{"formula": "trigonal Pb2BO3Br", "sg": "P321, no. 150", "xc": "LAK", "atomic volume [Å³ per atom]": 21.5}
{"formula": "monoclinic CuLaMg", "sg": "C2/m, no. 12", "case": "P = 2 GPa", "xc": "AM05", "DOS within ~0.2 eV of E_F [states/eV per atom]": 0.889}
{"formula": "rhombohedral Sb2SSe2", "sg": "R3m, no. 160", "xc": "HSE12s", "computed smallest direct gap [eV]": 0.671, "measured": "Sb2SSe2 (alloy, Pnma): band gap = 1.25 eV (nanostructure, optical absorption)"}
{"formula": "cubic aluminum nitride (AlN)", "sg": "F-43m, no. 216", "case": "[110], [001] shear strain component = +1.5%", "xc": "HSE06", "computed smallest direct gap [eV]": 5.528, "directional harmonic mean hole mass ⟨1/m_h*⟩⁻¹ [m_e]": 0.652, "energy difference ΔE with respect to the unstrained lattice [meV per atom]": 1.427, "shear component of the stress tensor [GPa]": 2.941, "measured": "AlN (F-43m): smallest direct gap = 5.93 eV (film, spectroscopic ellipsometry)"}
{"formula": "tetragonal Pd6MnTa", "sg": "P4/mmm, no. 123", "case": "P = 10 GPa", "xc": "LDA", "computed VBM–CBM gap [eV]": 0.00}
{"formula": "LuAg2O4", "sg": "I41/a", "xc": "MACE-MPA-0 (machine-learned potential)", "atomic volume [Å³ per atom]": 12.3}
{"formula": "monoclinic GaSr2P2O8F2", "sg": "P21/c, no. 14", "case": "ε_biax = +1.5% in the (001) plane", "xc": "r2SCAN+D3(BJ)-ATM", "atomic volume [Å³ per atom]": 12.9}
{"formula": "orthorhombic ordered Ba0.5Sr0.5Al2Te2Se2", "sg": "C222, no. 21", "xc": "PBEsol", "atomic volume [Å³ per atom]": 30.5}